First-principles data

At the DFT (LDA) level, fcc platinum shows a DOS within ~0.2 eV of EF of 1.792 states/eV per atom and a ⟨vF⟩ of 4.377 10⁵ m/s.

According to DFT-r2SCAN, ordered Sn₀.₅Si₀.₅O₂ (space group P2, No. 3) (+3% uniaxial strain along [100], other dimensions held) has a me* of 0.49 m_e.

At the vdW-DF-cx level, RuLaBa₂O₆ (space group C2/m, No. 12) shows a maximum spin magnetic moment on a single atom of 1.883 Bohr magnetons and an energy relative to the P1̄ phase of 0.01 meV/atom. Experiment gives RuLaBa2O6 (C2/m) an ordered moment of 1.96 μB (for Ru, give or take 0.1, by neutron diffraction).

According to MACE-MPA-0 (machine-learned potential), HfZrNb2N4 (space group Pmmm) (+1.5% biaxial strain in the (100) plane) has a V/N of 11.7 Å³ per atom.

At the DFT-r2SCAN level, Fe₂BaPAs (space group I4mm, No. 107) (+3.6% uniaxial strain along [110]) shows a theoretical band gap Eg of 0.00 eV.

According to DFT-PBEsol, Ca₃BPO₃ (space group P6₃/mmc, No. 194) (remark: without LO-TO splitting) has a maximum zone-center phonon frequency (no LO-TO splitting) of 1294 1/cm.

According to DFT-r2SCAN, Ru (space group Im-3m) has a DOS within ~0.2 eV of EF of 1.838 states/eV per atom and a ⟨vF⟩ of 3.900 10⁵ m/s.

According to DFT-PBEsol, ordered Ga₀.₂₅Al₀.₇₅N (space group P3m1, No. 156) (+0.8% uniaxial strain along [0001]) has a V/N of 10.7 Å³ per atom.

At the MACE-MPA-0+D3(BJ) (machine-learned potential) level, ordered CdS₀.₅Se₀.₅ (space group P3m1, No. 156) (+0.5% uniaxial strain along [0001]) (remark: without LO-TO splitting) shows a maximum zone-center phonon frequency (no LO-TO splitting) of 254 1/cm.

At the HSE03 level, ZrHf₃S₃Se₅ (space group P3m1, No. 156) shows a theoretical band gap Eg of 0.62 eV.

According to DFT-PBEsol, Ca2CuO3 (space group Immm) has a ρ of 4.346 g/cm³, an average distance from each atom to its closest neighbor of 2.035 Å, a length of lattice vector a of 3.228 Å, a lattice parameter b of 3.780 Å, a unit-cell parameter c of 12.01 Å and a Ca-site bond length averaged over the 7 nearest neighbours of 2.438 Å. Experimentally, it has a density of 4.21 g/cm³ (single crystal, X-ray density) and a = 3.259, b = 3.779, c = 12.239 Å (diffraction, on the paper's own axes).

At the SevenNet-0 (machine-learned potential) level, PbBaH₆ (space group R3̄m, No. 166) (remark: without LO-TO splitting) shows a maximum zone-center phonon frequency (no LO-TO splitting) of 1484 1/cm.

At the HSE06@PBE level, ferroelectric lithium niobate (space group R3c, No. 161) (+1.2% biaxial strain in the (11-20) plane) shows a theoretical direct gap Eg,dir of 5.427 eV. When unstrained LiNbO3 (R3c) is measured, the smallest direct gap is 4.12 eV (optical absorption).

At the RPBE level, PdCo₃GeSi₃ (space group R3, No. 146) (-3.6% uniaxial strain along [0001]) shows a DOS within ~0.2 eV of EF of 0.425 states/eV per atom.

According to DFT-PBE, Ti₃Al (trititanium aluminide) (space group P6₃/mmc, No. 194) (-0.75% biaxial strain in the (0001) plane) has a strain energy of 1.900 meV/atom and a mean in-plane normal stress in the tension-positive convention of -1.723 GPa.

At the DFT-PBE level, a sheet of GeI₂ (germanium diiodide) shows an average two-dimensional elastic modulus E2D of 23.92 N/m.